DFT results

We ran PBEsol on Sc2AlN3 (001) (#139) (6.5 Å thin film) and found that its electron affinity is 2.38 eV.
We ran PBEsol on Zn substituting for In (next to 3 As and 1 P) in InGaPAs (P3m1) (1 in 8) and found that its lattice constant a is 4.015 Å, its lattice constant c is 13.46 Å, its mean distance from the doped site to its 4 nearest neighbours is 2.395 Å and its change in volume per atom is -2.274 %.
When 2H-AlN (10-10) (13.5 Å thin film) is calculated with PW91, the ionization energy is 5.70 eV. In the lab, AlN (P63mc) shows an ionisation energy of 9.5 eV (air-exposed epitaxial film, unchanged after sputter and anneal, synchrotron ARUPS).
When a neutral Zn vacancy defect in NaZnAs (#129) (+2.25% biaxial strain in the (001) plane, 24-atom supercell) is calculated with PBEsol (remark: doubtful), the net spin moment of the cell is 0.400 μB and the largest spin moment on one atom is 0.033 μB.
When a free-standing 2D crystal of HfSSe is calculated with PBEsol, the lattice constant a is 3.654 Å, the lattice constant b is 6.325 Å, the mean distance to the nearest neighbour is 2.574 Å, the height between the outermost atoms is 3.228 Å and the mean distance from Hf to its 6 nearest neighbours is 2.596 Å.
When Fe4Ni (C2/m) is calculated with MEAM (force field), the lowest optical phonon at the zone centre (negative if imaginary) is 128.4 cm⁻¹.
When a neutral Cu-on-Ag antisite (site 3 of 3) in CuAg7O4 (#166) (calculated in a cell of 24 atoms) is calculated with PBE, the mean outward shift of the defect site's first shell of neighbours is -0.228 Å and the largest shift of a host atom is 0.228 Å.
We ran LDA on trigonal LiNbO3 (11-20) (10.4 Å thin film) (remark: doubtful: it includes the strain energy of another functional's geometry) and found that its surface energy is 1.48 J/m².
When ordered Ge0.25Si0.75 (11-20) (#160) (9.7 Å thick hydrogen-passivated film) is calculated with PBE, the calculated smallest direct gap is 1.165 eV.
When a neutral C vacancy defect in ScInCS (#156) (calculated in a cell of 36 atoms) is calculated with PBEsol, the mean outward shift of the defect site's first shell of neighbours is -0.051 Å and the largest shift of a host atom is 0.288 Å.
When a free-standing 2D crystal of ordered W0.5Mo0.5O3 (#31) (1-layer) is calculated with rev-vdW-DF2, the hole mass (harmonic mean over directions) is 1.207 m_e.
When the (110) surface of NbRu2Al (Fm-3m) (6.6 Å film) is calculated with PBE, the density of states within about 0.2 eV of the Fermi level is 0.805 states/eV per atom.
We ran PBEsol on a free-standing 2D crystal of CrBr2Cl and found that its ionization energy is 6.17 eV.
When a free-standing 2D crystal of MoTe2 (#11) (N = 3 layers) is calculated with PBE+rVV10L, the density of states within about 0.2 eV of the Fermi level is 0.329 states/eV per atom.
We ran GW (G₀W₀@PBE) on Hf2Ni2SiGe (P-4m2) and found that its calculated band gap is 1.16 eV.
We ran HSE06@PBE on Zn4Sn2SiGeO12 (#146) and found that its calculated band gap is 3.26 eV.
When Mg2SnSiN4 (#6) is calculated with MACE-MPA-0 (machine-learned potential), the energy of mixing from MgSiN2 and MgSnN2 in the P3m1 structure is -26.75 meV/atom.
We ran r²SCAN on ordered Sc0.75Al0.25N (#166) and found that its lattice constant a is 3.111 Å, its lattice constant c is 30.35 Å, its density is 4.268 g/cm³, its mean distance to the nearest neighbour is 2.184 Å and its shortest distance between two atoms is 2.119 Å.
When Zr2TiSi3O12 (#3) is calculated with HSE06 (remark: doubtful: it includes the strain energy of another functional's geometry), the energy of mixing from TiSiO4 and ZrSiO4 in the P2 structure is -8.652 meV/atom.
We ran HSEsol on a free-standing 2D crystal of MnPtS4 and found that its largest spin moment on one atom is 3.459 μB.
When Al3P2As (11-20) (#156) (5.9 Å thin film) is calculated with PBE+D3, the ionization energy is 5.28 eV.
When ordered Sn0.5Si0.5 (#216) is calculated with PBE, the shear modulus (Hill average) is 37.34 GPa, the Young's modulus (Hill average) is 91.47 GPa, the energy of mixing from Si and Sn in the Fd-3m structure is 150.5 meV/atom, the Poisson's ratio (Hill average) is 0.225, the longitudinal speed of sound in a polycrystal is 4.911 km/s and the transverse speed of sound in a polycrystal is 2.926 km/s.
We ran LDA on a (100) slab of matlockite (PbFCl) (4.0 Å thin film) and found that its mean distance to the nearest neighbour is 2.451 Å, its distance between the film's outermost nuclei is 2.401 Å and its shortest distance between two atoms is 2.282 Å.
We ran vdW-DF-C09 on a neutral Si vacancy defect (next to 2 Hf, 4 Si and 2 Ti) in ordered Hf0.25Ti0.75Si2 (#38) (calculated in a cell of 36 atoms) and found that its density of states within about 0.4 eV of the Fermi level is 0.298 states/eV per atom.
When a free-standing 2D crystal of SnPtS4 (#12) (1-layer) is calculated with PBE+D3(BJ), the ionization energy is 6.09 eV.
When Al2InB3Sb3As3 (Cm) is calculated with r²SCAN, the formation energy is 0.22 eV per atom.
When Fe4Sb3AsS4 (#1) is calculated with r²SCAN, the electron effective mass is 0.98 electron masses.
When a sheet of WMoTe2S2 is calculated with LAK, the ionization energy is 5.01 eV.
We ran HSE06@PBE on the (100) surface of HfO2 (P42/nmc) (5.3 Å film) and found that its calculated smallest direct gap is 4.237 eV. When bulk HfO2 (monoclinic, P21/c) is measured, the smallest direct gap is 5.61 eV (powder, 300 K, diffuse reflectance).
We ran r2SCAN+D3(BJ)-ATM on Ba3SnTi2O9 (#35) and found that its calculated widest gap near the Fermi level is 2.895 eV and its calculated gap between filled and empty levels is 2.895 eV.
When the (110) surface of PbGeSSe (Pmn21) (7.6 Å film) is calculated with MS2, the calculated band gap is 0.74 eV.
We ran PBEsol on Ru2Si (#62) and found that its formation energy is -0.43 eV per atom.